Formula & Symmetry & Case & Theory & Remark & Result & expt. \\
\hline
Cd4Zn2Se5Te & P3m1 & - & DFT (PBEsol) & - & elastic stiffness constant C44 14.26 GPa; Poisson's ratio (Voigt–Reuss–Hill average) 0.357; polycrystalline P-wave velocity 3.616 km s⁻¹; transverse wave speed cT in a polycrystalline solid 1.703 km s⁻¹; Debye temperature from elastic constants 190.0 K & - \\
Hf2SiPTe2 & P-4m2 & - & rVV10 & - & volume per atom 23.0 Å3/atom & - \\
Cs5H3F2 & C2/m & (001)-plane biaxial strain: +1.2% & r2SCAN meta-GGA & - & lowest zone-centre optic mode frequency (negative when imaginary) 35.17 1/cm; average high-frequency dielectric constant 2.620; orientationally averaged refractive index in the long-wavelength limit 1.619 & - \\
ordered Cs1.5Li0.5Mo0.5W0.5O4 & P3m1 & - & DD-RSH-CAM & - & calculated min. direct gap 8.568 eV & - \\
Ta4Ti & R-3m & - & DFT-LDA & - & mean density of states in a window of roughly ±0.2 eV centred on EF 1.484 states/eV per atom & - \\
ordered Hf0.5Zr0.5VGe & P4mm & - & HSE06 hybrid DFT & - & mean density of states in a window of roughly ±0.4 eV centred on EF 0.338 states/eV per atom; Γ-point frequency of the computational cell's topmost phonon branch 333.9 1/cm & - \\
ordered Ba2Sb0.5P0.5 & P4/mmm & in the Ba4AsP lattice & r2SCAN+SOC & - & mean density of states in a window of roughly ±0.2 eV centred on EF 0.523 states/eV per atom & - \\
chalcopyrite MgSiAs2 & I-42d & - & DFT-LDA & - & calculated VBM–CBM gap 1.40 eV & band gap 1.83 eV \\
Ba2SH2 & P-3m1 & under 6 GPa & r2SCAN meta-GGA & - & static k value 9.0 & - \\
Ti3TaNb2Mn3Ru3 & Cmm2 & - & SOGGA & - & volume per atom 13.9 Å3/atom & - \\
Sn2Cu2Co & P-6m2 & - & r2SCAN+rVV10 & - & formation energy 0.00 eV/atom & - \\
Ta4Ru3 & P6/mmm & - & TPSS & - & volume per atom 16.3 Å3/atom & - \\
Al3Zr2 & P4/m & - & PET-MAD-S 1.6 (machine-learned potential) & - & formation energy -0.52 eV/atom & Al3Zr2 (orthorhombic Al3Zr2 type (oF40), Fdd2): formation enthalpy -298 kJ/mol (298 K, solution calorimetry in liquid Al) \\
NiSe2 & P-3m1 & (0001)-plane biaxial strain: -2.4% & HSE06+D3(BJ) & - & mean density of states in a window of roughly ±0.2 eV centred on EF 0.332 states/eV per atom; average band velocity magnitude at EF 5.913 10⁵ m/s; E_strain 13.44 meV atom⁻¹; half-trace of the in-plane stress tensor (compression negative) -5.468 GPa & - \\
Ga2Mo5Hf & P-4m2 & - & PET-OMat-S (machine-learned potential) & - & bulk modulus 187 GPa & - \\
SrCa3O4 & Pm-3m & - & DFT (PBEsol) & without LO-TO splitting & maximum zone-center phonon frequency (no LO-TO splitting) 399 1/cm & - \\